GaBiTeO6 in #149; G0W0 with spin-orbit coupling; calculated band gap 3.7 eV; vs measured: band gap = 3.49 eV (298 K, UV-vis diffuse reflectance)
EuIr4In2Ge4 in I-42m; r2SCAN; free path beyond which half of the heat is carried at 300 K by the Boltzmann equation in r2SCAN 57.0 nm; share of the heat-carrying phonons' scattering that is by four-phonon collisions at 300 K by the Boltzmann equation in r2SCAN 4.0 %
Tl2Cs4O in #166; r2SCAN; density 5.46 g/cm³; energy above competing phases 2 meV/atom; cohesive energy 1.99 eV/atom; states at Fermi level 0.36 per eV per atom
Be2PN3 in #36; HSE06; calculated band gap 6.3 eV
Co2Mn5 in #166; Meep, on r2SCAN; contrast of the mask's dense lines 93.7 %; mask's difference in best focus between two pitches 11.9 nm
tetragonal InTlSe2 in #140; r2SCAN, of the electrons alone, at long wavelengths; birefringence 0.151; refractive index 2.903; vs measured: refractive index = 2.99 (at 1150 nm, in the basal plane, Sellmeier fit to earlier ellipsometry data)
PdSeS in #19; r2SCAN+rVV10; volume 21 Å³/atom
ZnLaCsTe3 in #63; derived from AMSET without the carriers' screening of phonons (r2SCAN's bands fitted to HSE06's, with spin-orbit coupling), and from the phonons' Boltzmann equation (r2SCAN+rVV10); peak figure of merit with holes at 900 K for the lattice scaled from 300 K 0.64
Pb3GeO8 in #71; r2SCAN; free path beyond which half of the heat is carried at 300 K by the Boltzmann equation in r2SCAN 17.7 nm; share of the heat-carrying phonons' scattering that is by four-phonon collisions at 300 K by the Boltzmann equation in r2SCAN 11.5 %
Ge3Te4 in R-3m; r2SCAN+D4; bulk modulus 36 GPa
VAl2O5 in #63; HSE06 (remark: without LO-TO splitting); highest zone-center phonon frequency 928 cm-1
TaCu2CsSe4 in #40, temperature: 300; Boltzmann equation in r2SCAN; mean lattice thermal conductivity in r2SCAN at 300 K 0.674 W/(m K); lattice thermal conductivity in its worst direction at 300 K by the Boltzmann equation in r2SCAN 0.25 W/(m K); ratio of the best direction's lattice thermal conductivity to the worst's at 300 K by the Boltzmann equation in r2SCAN 4.61; mean width of the phonons, as a share of their frequency, at 300 K by the Boltzmann equation in r2SCAN 2.62 %; share of the lattice thermal conductivity that is tunnelling between modes at 300 K by the Boltzmann equation in r2SCAN 10.20 %
Nb10LiO18 in #14; r2SCAN; net magnetic moment 0.0 μB/atom
LaCa2KF8 in #123; r2SCAN; volume 15 Å³/atom
Sc12Ni6Bi in Im-3; r2SCAN; net magnetic moment 0.0 μB/atom
spinel Co2ZnO4; r2SCAN+rVV10; density 6.31 g/cm³; cohesive energy 4.81 eV/atom